ushkovite (MgFe2(PO4)2(OH)2·8H2O): theory against experiment

Volume
- calculated, r2SCAN+U: 8.54 Å³/atom
- experiment: 8.58 Å³/atom (diffraction)

Density
- calculated, r2SCAN+U: 2.39 g/cm³
- experiment: 2.38 g/cm³ (ushkovite)